Sn3SiC4 (P-43m, no. 215), +1.6% biaxial strain in the (001) plane, other dimensions held
functional: LAK
hole mass (harmonic mean over directions): 0.439 m_e
energy relative to the unstrained cell: 7.965 meV/atom
mean in-plane stress, positive in tension: 5.247 GPa

Mg4SeTe3 (P3m1, no. 156), +1% biaxial strain in the (0001) plane, other dimensions held
functional: SevenNet-l3i5 (machine-learned potential)
energy relative to the unstrained cell: 1.592 meV/atom
mean in-plane stress, positive in tension: 0.767 GPa

fcc Ru
functional: LDA
elastic constant C44: 286.1 GPa
Poisson's ratio (Hill average): 0.250
longitudinal speed of sound in a polycrystal: 7.140 km/s
transverse speed of sound in a polycrystal: 4.122 km/s
elastic Debye temperature: 577.3 K
experiment: Ru (P63/mmc): transverse speed of sound = 3.93 km/s (single crystal, 295 K), Debye temperature = 600 K (0 K); Ru (hcp, P63/mmc): Poisson's ratio = 0.25, longitudinal speed of sound = 6.53 km/s (293 K)

In3GaN4 (P3m1)
functional: SevenNet-0 (machine-learned potential)
remark: without LO-TO splitting
top optical phonon: 581 cm-1

PbCl2, sheet
functional: LDA
electron affinity: 4.54 eV

HfWTe8 (P422, no. 89)
functional: HSE06
calculated band gap: 0.00 eV

cuprite Cu2O
functional: PBEsol
hole mass (harmonic mean over directions): 0.346 m_e
experiment: hole mass = 0.58 m_e (cuprite)

BaPbZr2O6 (Amm2)
functional: r2SCAN
calculated band gap: 3.96 eV